First-principles data

GGA-PBEsol run on AuCu3-type YPt3 finished: volumetric mass density = 16.70 g/cm3, avg. NN distance rNN = 2.873 Å, cell parameter a = 4.063 Å, average Pt-site bond length (12 nearest neighbors) = 2.873 Å; vs measured: a = 4.069 Å (diffraction)
GGA-PBEsol run on CaAl2ZrO6 (P4/mmm) finished: volumetric mass density = 4.830 g/cm3, avg. NN distance rNN = 1.964 Å, cell parameter a = 3.633 Å, cell parameter along the c axis = 7.325 Å, average Ca-site bond length (12 nearest neighbors) = 2.677 Å